First-principles data

crystal  symmetry  case  measured  method  V/N [Å³ per atom]
AgIrCu<sub>2</sub>Al<sub>2</sub>  Fmm2  -  -  optB88-vdW  16
Ti<sub>2</sub>Ag<sub>3</sub>  Cmcm  -  -  r2SCAN  17
Cd3SeTe2  P-3m1  -  -  PBEsol  25
NbRu2Ni  P4/mmm  -1.2% biaxial strain in the (100) plane  -  SevenNet-0 (machine-learned potential)  14
FeCo5Ga2  I4/mmm  +2% uniaxial strain along [100]  -  PBEsol  11
Y<sub>3</sub>GaSe<sub>2</sub>  Immm  -  -  PBEsol  24
C<sub>2</sub>H<sub>6</sub>Zn  P2<sub>1</sub>/c  at 3 GPa  -  r2SCAN+D3(BJ)  8
Sc2GeO5  C2/c  -2% uniaxial strain along [010]  unstrained Sc2GeO5 (C2/c): volume = 12.69 Å³/atom (diffraction)  rigid-ion Morse (force field)  13
LaFe<sub>2</sub>Ge  P6<sub>3</sub>/mmc  -  -  PBEsol  18
Si<sub>2</sub>S<sub>3</sub>Se  P1  Cm order  -  r2SCAN+D3(BJ)  25
Pb<sub>3</sub>Sn<sub>3</sub>SSe<sub>5</sub>  P3m1  -  -  HSE06  28
YScTaNbO8  P2  +2% uniaxial strain along [100]  -  r2SCAN  12
Pd<sub>2</sub>AuBi<sub>4</sub>  R-3m  at 1 GPa  -  r2SCAN  25
CoCu<sub>3</sub>  Cmcm  spins parallel  -  PBEsol  11
Mg<sub>3</sub>S<sub>2</sub>Te  P6<sub>3</sub>mc  -  -  AM05  27
SnTe3  P4/nmm  -  -  MS2  31
Hf5RhIr4  P4/mmm  -  -  MACE-MPA-0 (machine-learned potential)  18
Ag<sub>3</sub>TeSe<sub>4</sub>  Pm-3m  C2/m order with 50% unlike pairs  -  r2SCAN  22
CdZnSSe  Pmm2  -  -  Stillinger-Weber (force field)  24
Cu<sub>9</sub>In<sub>2</sub>Ge  P4/mmm  -  -  WC  13
K<sub>2</sub>TeBrCl<sub>5</sub>  I4mm  -2.4% uniaxial strain along [100]  -  PET-OMat-S (machine-learned potential)  33
Ag<sub>7</sub>In  Fm-3m  -  -  PBEsol  17
Cu<sub>5</sub>Rh<sub>7</sub>  P3m1  -  -  PBEsol  13
Cu<sub>3</sub>Se<sub>2</sub>  R32  at 8 GPa  Cu3Se2 (P-421m) at ambient pressure: volume = 17.54 Å³/atom (diffraction)  r2SCAN+SOC  15
In<sub>5</sub>GaP<sub>6</sub>  P3m1  -1% biaxial strain in the (0001) plane  -  PBEsol  24
Zn<sub>2</sub>GaAl<sub>3</sub>O<sub>8</sub>  Cm  -  -  PBEsol  10
HfTi<sub>2</sub>N<sub>3</sub>  C2/m  -  -  r2SCAN  10
C7H6N4Se  P-1  -  -  r2SCAN+D4  11
V<sub>3</sub>Pd  Pm-3m  -  V3Pd (Pm-3n): volume = 13.96 Å³/atom (diffraction)  PBEsol  13
Sr3SiO  Pnma  +1.2% biaxial strain in the (001) plane  unstrained Sr3SiO (Pnma): volume = 25.54 Å³/atom (diffraction)  MACE-MPA-0 (machine-learned potential)  26
Nb<sub>3</sub>Mo<sub>13</sub>  Amm2  at 5 GPa  -  PBEsol  15
zinc-blende GaN  F-43m  +0.8% uniaxial strain along [110]  unstrained GaN (P63mc): volume = 11.52 Å³/atom (diffraction)  PBEsol  11